Formula & Symmetry & Case & Functional & Theoretical band-gap energy [eV] & experiment \\
\hline
c-boron nitride & - & - & r²SCAN+D3(BJ) & 5.0 & band gap 6.4 eV (cubic) \\
zinc blende aluminum monophosphide & No. 216 & [111] axis strained uniaxially by +1% & GW (G0W0@PBE) & 2.3 & unstrained AlP (F-43m): band gap 2.45 eV (300 K, indirect absorption edge) \\
Cs3RbCl4 & Pm-3m & - & LDA & 4.6 & - \\
calcium difluoride (CaF$_{2}$) & No. 225 & -1% (001) biaxial strain & HSE06 & 9.5 & unstrained CaF2 (fluorite, Fm-3m): band gap 12.0 eV \\
Al$_{2}$PAs & No. 115 & - & B3LYP & 2.6 & - \\
alpha-LiAlO2 & R-3m & -4.5% uniaxial strain along [0001], other dimensions held & PBEsol & 6.5 & - \\
AlBNP & No. 160 & sheared by +3% between the [1-100] and [0001] axes & PBE0@PBE & 2.0 & - \\
ScAlN$_{2}$ & No. 123 & - & r²SCAN & 1.1 & - \\
anatase titanium(IV) oxide & No. 141 & - & LDA & 2.1 & optical gap 3.2 eV (the edge, not the first allowed direct transition, at room temperature, by optical absorption) \\
hexagonal zinc monosulfide & - & ε$_{biax}$ = +3% in the (0001) plane, all other strains zero & PBEsol+D3 & 1.9 & unstrained ZnS (2H, P63mc): band gap 3.91 eV (2 K, gap at Gamma) \\
nickel monoboride (NiB) & No. 62 & - & LDA & 0.0 & NiB (Cmcm): band gap 0 eV (metallic, no gap) \\
AlB$_{3}$N$_{4}$ & No. 115 & -2.25% (100) biaxial strain & PBE0@PBE & 5.1 & - \\
HfSiC$_{2}$ & No. 156 & at the lattice parameters of TiSiC$_{2}$ & AM05 & 1.0 & - \\
zinc blende ZnSe & - & at p = 4 GPa & GW (G0W0@PBE) & 2.7 & ZnSe (F-43m) at ambient pressure: band gap 2.6 eV (0 K) \\
cubic tripotassium bismuthide & - & - & GW (G0W0@PBE) & 0.7 & - \\
zinc blende boron monophosphide & No. 216 & ε$_{biax}$ = +3% in the (001) plane, all other strains zero & GFN1-xTB (tight binding) & 1.8 & unstrained BP (F-43m): band gap 2.0 eV (300 K) \\
rock salt magnesium selenide & - & at p = 3 GPa & HSE06 & 2.8 & MgSe (zincblende, F-43m) at ambient pressure: band gap 4.0 eV \\
sodium hexafluorophosphate (NaPF$_{6}$) & No. 225 & +3% (001) biaxial strain & HSE06@PBE & 9.6 & - \\
LiAlSi & No. 216 & - & r²SCAN & 0.3 & - \\
AlBAs$_{2}$ & No. 115 & +1% (001) biaxial strain & HSE06@PBE & 1.4 & - \\
AlB$_{2}$P$_{2}$As & No. 119 & - & HSE06@PBE & 1.3 & - \\
AlCu & No. 194 & - & PBEsol & 0.0 & AlCu (body-centered orthorhombic): band gap 0 eV (metallic, no gap) \\
2H graphite (carbon) & - & [11-20] axis strained uniaxially by -4.5% & r²SCAN+rVV10 & 0.0 & unstrained C (graphite, P63/mmc): band gap 0.0 eV (0 K) \\
SrCAs$_{2}$ & No. 166 & - & r²SCAN & 1.0 & - \\
MgZnSSe & No. 156 & -1% (0001) biaxial strain & PBE & 1.8 & - \\
SnSi$_{3}$ & No. 42 & +0.5% (001) biaxial strain & r²SCAN0 & 1.4 & - \\
cubic strontium difluoride & - & - & HSE06@PBE & 9.1 & - \\
Zr$_{2}$RuN & No. 194 & at the lattice parameters of Zr$_{2}$RuC & PBEsol & 0.0 & - \\
Ca3NSb & Pm-3m & -2% biaxial strain in the (111) plane & PBE+D4 & 0.2 & - \\
barium lithium fluoride (LiBaF$_{3}$) & No. 221 & at p = 4 GPa & GW (G0W0@PBE) & 10.0 & LiBaF3 (Pm-3m) at ambient pressure: band gap 9.8 eV \\
antifluorite Rb2Se & Fm-3m & -0.75% biaxial strain in the (001) plane & WC & 1.8 & - \\
nickeline (NiAs) & P63/mmc & - & WC+SOC & 0.0 & band gap 0 eV (niccolite, metallic, no gap) \\